Computed values

compound  space group  theory  remark  formation energy [eV/atom]  lab value
EuPdGa3  Cmcm  PBE+U  -  -0.63  -
strontium hafnate  P4/mbm  LDA  doubtful: it includes the strain energy of another functional's geometry  -3.70  SrHfO3 (monoclinic): formation enthalpy -1827 kJ/mol
ZrTiSi4  Amm2  PBE  -  -0.61  -
Mg2PbSi  P63/mmc  revPBE  -  0.37  -
ScBN2  P3m1  rev-vdW-DF2  doubtful: it includes the strain energy of another functional's geometry  -0.84  -
hexagonal lanthanum oxide  P-3m1  PBEsol  -  -3.52  formation enthalpy -1794.1 kJ/mol, or -3.7189 eV/atom (298 K)
rutile (titanium dioxide)  -  AM05  doubtful: it includes the strain energy of another functional's geometry  -3.03  formation enthalpy -225.7 kcal/mol (rutile)
beta-FeB  Pnma  PBE  -  -0.37  formation enthalpy -73 kJ/mol (quoted from thermochemical reference data)